Li3UO4 in I4/mmm, +3% uniaxial strain along [100] by DFT (PBEsol) -> c lattice constant 8.315 Å, theoretical density 6.385 g/cc, mean nearest-neighbor separation 2.048 Å, d_min(O–first shell) 1.992 Å, longest O bond length in the first coordination shell 2.288 Å, strain averaged over the two transverse directions -0.693 %
TiNi4 in I4/m, No. 87 by MACE-MPA-0 (machine-learned potential) -> bulk modulus B 170 GPa
Rb2KInI4 in P2/m by r2SCAN meta-GGA -> maximum zone-centre phonon frequency ω_max of the modelled cell 109.0 1/cm
LiI in P-3m1, No. 164, -1% strain applied along the [1-100] axis by DFT-LDA -> theoretical lowest direct bandgap 3.945 eV; vs experiment: unstrained LiI (rock salt, Fm-3m): band gap = 6.1 eV (mostly low-temperature values)
NiSnF6 in R-3, No. 148 by DFT (PBEsol) -> volume 13 Å3/atom; vs experiment: volume = 13.18 Å³/atom (diffraction)
Mg2Sn2P3As in C2, No. 5, (001) plane strained biaxially by +1.5% by DFT-LDA -> theoretical lowest direct bandgap 0.972 eV
β-GaS in P63/mmc, -2.25% uniaxial strain along [0001] by rev-vdW-DF2 -> theoretical bandgap energy 1.2 eV; vs experiment: unstrained GaS (P63/mmc): band gap = 2.5 eV
Cu2CaSnSSe3 in Cm, No. 8 by r2SCAN meta-GGA (remark: doubtful) -> hole effective mass mh* harmonically averaged over directions 0.756 mₑ
Ra4SO3 in C2/m, No. 12 by r2SCAN meta-GGA -> static relative permittivity 19
Ag2NiSn in P4/mmm, No. 123 by DFT (PBEsol) -> bulk modulus B 125 GPa
KIn3F4 in Pm, No. 6 by HSE06 hybrid DFT -> theoretical bandgap energy 2.0 eV
CdHg2Zn3Te6 in Pmm2, No. 25 by PBEsol+D3(BJ) (remark: doubtful: the gap is so narrow that the bands may be inverted) -> hole effective mass mh* harmonically averaged over directions 0.066 mₑ